Calculated properties

When ScAl2N3 (P3m1, No. 156) is calculated with DFT (PBEsol), the average volume per atom is 11.7 Å3/atom.
When B2NAs (P-4m2, No. 115) (external pressure of 9 GPa) is calculated with rev-vdW-DF2, the average volume per atom is 9.3 Å3/atom.
We ran PBEsol+D3(BJ) on sphalerite zinc telluride and found that its average volume per atom is 26.8 Å3/atom. When it is measured, the volume is 28.22 Å³/atom (diffraction).
When LaMgBN (P4/nmm, No. 129) is calculated with DFT (r2SCAN), the average volume per atom is 15.8 Å3/atom.
When pyrite-type magnesium ditelluride is calculated with DFT (PBEsol), the average volume per atom is 28.6 Å3/atom. When it is measured, the volume is 28.89 Å³/atom (diffraction).
When rocksalt calcium selenide (Fm-3m, No. 225) is calculated with DFT (LDA), the average volume per atom is 24.4 Å3/atom.
When antifluorite rubidium selenide (Fm-3m, No. 225) is calculated with r2SCAN+D4, the average volume per atom is 43.1 Å3/atom. Measurements on it find a volume of 42.97 Å³/atom (diffraction).
When PtS (P42/mmc) (-1% biaxial strain in the (001) plane) is calculated with DFT (PBEsol), the average volume per atom is 18.0 Å3/atom. When unstrained PtS (P42/mmc) is measured, the volume is 18.36 Å³/atom (diffraction).
When CaBr2 (calcium bromide) (Fm-3m, No. 225) is calculated with RPBE, the average volume per atom is 32.5 Å3/atom. In the lab, CaBr2 (Pnnm) shows a volume of 32.74 Å³/atom (diffraction).
When alpha-LiAlO2 (R-3m) is calculated with PET-MAD-S 1.6 (machine-learned potential), the average volume per atom is 8.0 Å3/atom. As measured, LiAlO2 (P41212) has a volume of 10.52 Å³/atom (diffraction).
We ran DFT (r2SCAN) on Pt (platinum) (Fm-3m, No. 225) (-1.6% strain applied along the [110] axis) and found that its average volume per atom is 15.3 Å3/atom. Experimentally, unstrained Pt (Fm-3m) has a volume of 15.08 Å³/atom (diffraction).
When zincblende indium(III) arsenide (external pressure of 3 GPa) is calculated with DFT (LDA), the average volume per atom is 26.4 Å3/atom. Experimentally, InAs (F-43m) at ambient pressure has a volume of 27.79 Å³/atom (diffraction).
When YGaN2 (P3m1) is calculated with DFT (PBEsol), the average volume per atom is 14.6 Å3/atom.
We ran DFT (LDA) on stishovite (silicon dioxide) and found that its average volume per atom is 7.7 Å3/atom. In experiments on it, the volume is 7.77 Å³/atom (300 K, diffraction).
We ran DFT (PBE) on CdO (Fm-3m) (at 6 GPa) and found that its average volume per atom is 12.9 Å3/atom. As measured, CdO (Fm-3m) at ambient pressure has a volume of 12.95 Å³/atom (diffraction).
We ran DFT (PBEsol) on VWCN (R3m, No. 160) and found that its average volume per atom is 9.6 Å3/atom.
We ran PET-MAD-S 1.6 (machine-learned potential) on GaBAs2 (P-4m2, No. 115) (under biaxial strain of +2% in the (001) plane) and found that its average volume per atom is 18.4 Å3/atom.
When fcc palladium (external pressure of 8 GPa) is calculated with PET-OMAD-S (machine-learned potential), the average volume per atom is 14.0 Å3/atom. In experiments on Pd (Fm-3m) at ambient pressure, the volume is 14.71 Å³/atom (diffraction).
When InAlN2 (R3m, No. 160) is calculated with DFT (PBEsol), the average volume per atom is 12.9 Å3/atom.
When GaAlN2 (P4/nmm, No. 129) is calculated with DFT (PBEsol), the average volume per atom is 8.9 Å3/atom.
When MgCNi3 (Pm-3m) (-3% biaxial strain in the (001) plane) is calculated with MACE-MPA-0 (machine-learned potential), the average volume per atom is 10.6 Å3/atom.
We ran Tersoff (force field) on wurtzite ZnO (P63mc) (+0.75% biaxial strain in the (0001) plane) and found that its average volume per atom is 11.9 Å3/atom. Experiment gives unstrained ZnO (P63mc) a volume of 11.80 Å³/atom (diffraction).
When TiSi2 (Fm-3m) is calculated with PET-OMAD-S (machine-learned potential), the average volume per atom is 16.7 Å3/atom. As measured, TiSi2 (Fddd) has a volume of 14.14 Å³/atom (diffraction).
We ran DFT (LDA) on c-boron nitride (under biaxial strain of +1% in the (111) plane) and found that its average volume per atom is 5.8 Å3/atom. When unstrained BN (F-43m) is measured, the volume is 5.91 Å³/atom (diffraction).
We ran DFT (r2SCAN) on beta1-trinickel silicide and found that its average volume per atom is 10.4 Å3/atom.
We ran DFT (LDA) on CsCl-type CaHg (Pm-3m, No. 221) and found that its average volume per atom is 24.5 Å3/atom.
When NbCu (P63/mmc, No. 194) is calculated with PW91, the average volume per atom is 16.6 Å3/atom.
When zincblende SnGe (under biaxial strain of -0.8% in the (001) plane) is calculated with DFT (PBE), the average volume per atom is 29.6 Å3/atom.
We ran DFT (PBEsol) on CsKH2 (P4/mmm, No. 123) and found that its average volume per atom is 27.2 Å3/atom.
When In2AsN (P-4m2, No. 115) is calculated with DFT (PBEsol), the average volume per atom is 21.1 Å3/atom.
When D022 TiAl3 (I4/mmm) is calculated with DFT (PBEsol), the average volume per atom is 15.6 Å3/atom.
We ran DFT (PBEsol) on hcp hafnium and found that its average volume per atom is 21.5 Å3/atom. In experiments on it, the volume is 22.38 Å³/atom (diffraction).